crystal & space group & system & experiment & method & remark & V/N [A^3/atom] \\
\hline
InCuBaH₆ & F4̄3m, no. 216 & - & - & PET-OMat-S (machine-learned potential) & - & 13.2 \\
GeSi₄C₅ & R3m, no. 160 & - & - & r2SCAN+D3(BJ) & - & 10.5 \\
HfZrGe2O8 & C2/m & +1% uniaxial strain along [010] & - & PBE & - & 11.4 \\
NbTaN₂ & Cm, no. 8 & - & - & LDA & - & 11.1 \\
PbGa2H2 & P-3m1 & - & - & SCAN & - & 15.7 \\
Al₃GaN₄ & P4̄m2, no. 115 & 5 GPa & - & MACE-MPA-0+D3(BJ) (machine-learned potential) & - & 10.4 \\
TlCuO₂ & R3̄m, no. 166 & 6 GPa & - & PET-OMat-S (machine-learned potential) & - & 13.3 \\
Ti₃ZrSi₈ & C222, no. 21 & -2% strain applied along the [100] axis & - & PBEsol & - & 14.2 \\
Pd₅Pt₃Si₄ & P3m1, no. 156 & - & - & PBEsol & - & 14.9 \\
Mg₄IBr₇ & Cm, no. 8 & - & - & PET-OMAD-S (machine-learned potential) & - & 26.7 \\
Hg₂Ca₂CS & P6̄, no. 174 & - & - & PET-OMat-S (machine-learned potential) & - & 21.3 \\
InAlO3 & R-3 & - & - & PBE & - & 10.9 \\
Ba (elemental barium) & Im3̄m, no. 229 & - & volume 62.50 Å³/atom (5 K, diffraction) & LDA & - & 50.0 \\
Ti2S3Se & P3m1 & - & - & optB88-vdW & - & 20.5 \\
Ni₂PtCoSi₄ & Pm, no. 6 & +2% strain applied along the [001] axis & - & GFN1-xTB (tight binding) & doubtful: it relaxed to a cell whose proportions differ from the given one's by over 8% & 14.1 \\
Na (elemental sodium) & Im3̄m, no. 229 & - & volume 37.71 Å³/atom (5 K, diffraction) & PBEsol & - & 35.8 \\
PtBrCl & Cc, no. 9 & biaxially strained by +1.5% in the (010) plane & - & rev-vdW-DF2 & - & 25.7 \\
In₂Ag & P3̄m1, no. 164 & - & In2Ag (I4/mcm): volume 22.17 Å³/atom (diffraction) & PBE & - & 23.5 \\
PbSiC2 & P-4m2 & - & - & PBE & - & 14.1 \\
Sn₂Ag₃Ni₃ & Pmm2, no. 25 & biaxially strained by +0.5% in the (010) plane & - & SevenNet-0 (machine-learned potential) & - & 16.2 \\
AlIn₂P₃ & P3m1, no. 156 & biaxially strained by +2% in the (112̄0) plane & - & GFN1-xTB (tight binding) & - & 25.2 \\
HgGeO₃ & R32, no. 155 & 12 GPa & - & PBEsol & - & 11.0 \\
GaMn₃ & Pm, no. 6 & biaxially strained by +0.75% in the (001) plane & - & PBEsol & - & 11.9 \\
TaNbC₂ & P4/mmm, no. 123 & - & - & optB86b-vdW & - & 11.2 \\
GaN & P63/mmc & - & GaN (P63mc): volume 11.52 Å³/atom (diffraction) & rev-vdW-DF2 & - & 15.8 \\
Zn₂MgO₃ & P3m1, no. 156 & - & - & r²SCAN & - & 11.9 \\
ZnSnN₂ (zinc tin nitride) & P3m1, no. 156 & - & - & PBEsol & - & 13.5 \\
In2GaN3 & Cm & -2.4% uniaxial strain along [001] & - & PET-MAD-S 1.6+D3(BJ) (machine-learned potential) & - & 13.8 \\
RhHfGe & P6̄2m, no. 189 & 6 GPa & - & PET-OMat-S (machine-learned potential) & - & 16.1 \\
WRbN₂F & P4/mmm, no. 123 & - & - & PET-MAD-S 1.6 (machine-learned potential) & - & 13.6 \\
SnGeCS & R3m & - & - & PET-OMAD-S (machine-learned potential) & - & 18.9 \\
Cs3LaI3Br3 & R3m & at 1 GPa & - & PBE & - & 52.5 \\